Calculated properties

r²SCAN run on Zr3Te4S (R-3m, No. 166) finished: density = 6.01 g/cm³, energy above competing phases = 36 meV/atom, cohesive energy = 4.87 eV/atom, states at Fermi level = 0.28 per eV per atom
PBEsol run on half-Heusler HfPdSn finished: density = 10.81 g/cm³
HSEsol run on Rb2SnAs2 (Ibam, No. 72) finished: computed least direct gap = 1.80 eV, density = 4.09 g/cm³, energy above competing phases = -27 meV/atom
r²SCAN run on Ca(O2)2 (I4/mmm, No. 139) finished: largest atomic moment = 0.34 μB, magnetisation = 0.36 T, size of the spin polarisation at Fermi level = 100 %, lead of parallel spins over the best other order = 8 meV per magnetic atom
r²SCAN run on NaCo3Se6 (Cm, No. 8) finished: formation energy = -0.45 eV/atom
HSE06 run on NiAs-type MnSe (P63/mmc) finished: computed least direct gap = 2.63 eV; vs expt.: MnSe (F-43m): band gap 3.4 eV (film)
r²SCAN run on FeB2 (P6/mmm, No. 191) finished: density = 5.28 g/cm³, energy above competing phases = 161 meV/atom, cohesive energy = 5.70 eV/atom, states at Fermi level = 0.35 per eV per atom
r²SCAN run on CeCoIn5 (P4/mmm, No. 123) finished: bulk modulus = 66 GPa; vs expt.: bulk modulus 72.8 GPa
r²SCAN run on Na2IrP (P4/nmm, No. 129) finished: density = 4.78 g/cm³, energy above competing phases = 20 meV/atom, cohesive energy = 3.60 eV/atom, states at Fermi level = 0.38 per eV per atom
r²SCAN run on Fe2TiSi (P4/mmm, No. 123) finished: net magnetic moment = 0.00 μB/atom
r²SCAN run on β-U2N3 finished: largest atomic moment = 1.25 μB, magnetisation = 0.51 T, size of the spin polarisation at Fermi level = 100 %, lead of parallel spins over the best other order = 102 meV per magnetic atom
r²SCAN run on YMgRh4Bi2 (P4/mmm) finished: volume = 17.9 Å³/atom